Computed values

compound, space group, system, experiment, functional, remark, ionisation energy [eV]
SrPb₂F₆, Immm, "(0 0 1) face, 6.2 Å film", -, HSE06 hybrid DFT, -, 7.0
zinc oxide, Pnma, "(0 0 1) face, 10.4 Å film", ZnO (P63mc): ionisation energy = 7.82 eV (photoemission threshold), HSE06 hybrid DFT, -, 6.2
Rb₂CuVS₄, Fddd, "(0 1 0) face, 9.9 Å film", -, GGA-PBEsol, -, 4.4
Cu2CrS4, P-42m, "sheet, 1 layer", -, rVV10, -, 5.5
cesium lead iodide, Cmcm, "(1 0 0) face, 9.4 Å film", "CsPbI3 (orthorhombic perovskite, Pnma): ionisation energy = 6.25 eV (film, UPS with fitted band onset)", r2SCAN meta-GGA, -, 5.7
MgCd₂S₃, Cmc2₁, "(1 0 0) face, 6.1 Å film", -, GGA-PBEsol, -, 6.3
yttrium disulfide, P2₁/c, "(0 0 1) face, 15.4 Å film", -, TM, -, 5.2
Ruddlesden-Popper Ba2ZrO4, I4/mmm, "(100) surface, 8.3 Å film", -, HSE06 hybrid DFT, -, 4.6
Li₂UBr₆, C2/m, "(1 1 0) face, 11.3 Å film", -, GGA-PBEsol, -, 5.0
ordered Mg₀.₅Zn₀.₅Sn₂O₃, -, "neutral Mg-on-Sn antisite defect (Mg(Sn)) (site 3 of 4) in a sheet, 36-atom cell", -, vdW-DF2, doubtful, 5.4
Ga₂Al₂NP₃, P3m1, "(112̄0) face, 3.7 Å film", -, r2SCAN meta-GGA, -, 6.1
ordered In₀.₅Al₀.₅As₀.₅Sb₀.₅, Pmn2₁, "(1 0 0) face, 10.8 Å film", -, HSE06 hybrid DFT, -, 5.4
KNa₂P, Pmmn, "(1 0 0) face, 9.8 Å film", -, PBEsol+D3(BJ), -, 2.6
AuTlS₂, P4/mbm, "(1 0 0) face, 7.4 Å film", -, r2SCAN meta-GGA, -, 5.5
Cd3ZnS3Te, Cm, "(010) surface, 8.3 Å film", -, HSE06 hybrid DFT, -, 6.4
ordered Ga₀.₅Al₀.₅P₀.₅As₀.₅, P3m1, "(112̄0) face, 5.9 Å film", -, HSE06 hybrid DFT, -, 6.0
Ca₂HfPbO₆, P2₁/c, "(0 1 0) face, 8.7 Å film", -, GGA-PBEsol, -, 6.2
Cd₂HgS₃, P3m1, "(112̄0) face, 4.1 Å film", -, r2SCAN meta-GGA, -, 6.0
In₂S₂Se, -, 2D slab, -, HSE06 hybrid DFT, -, 7.1
CsBi2F7, -, "(100) film, about 7 Å thick (on the ordered crystal's own axes), with Br for the outermost F", -, GGA-PBEsol, -, 7.2
Mg2CdHgSe4, Cm, "(010) surface, 8.6 Å film", -, GGA-PBEsol, -, 5.9
ordered ZnS₀.₂₅Te₀.₇₅, I4̄2m, "(1 0 0) face, 5.9 Å film", -, PBEsol+D3, -, 5.6
ZrSHBr, R3m, "2D slab, 1 layer", -, rVV10, doubtful, 6.9
barium titanate, C2/m, "(0 0 1) face, 12.1 Å film", -, GGA-PBEsol, -, 6.3
barium indate, C2/m, "(0 0 1) face, 5.9 Å film", -, optB86b-vdW, -, 5.1
ordered ScSbSe₁.₅Te₁.₅, -, 2D slab, -, WC, doubtful, 5.0
HfZrSnSe₆, R3, "2D slab, 2 layers", -, GGA-PBEsol, -, 5.8
YScIn₂N₄, P4mm, "(1 1 0) face, 4.7 Å film", -, GGA-PBEsol, -, 3.9
Ti₂GeO₆, C2/c, "(1 1 0) face, 7.7 Å film", -, SG4, -, 7.9
Sn₃S₅Se, P31m, "2D slab, 1 layer", -, DFT-LDA, doubtful, 6.7
Bi4Sb2S2Te7, P1, "sheet, 2 layers", -, TASK, doubtful, 5.4
SrH₄N₂, I4₁/amd, "(0 0 1) face, 13.6 Å film", -, WC, -, 3.9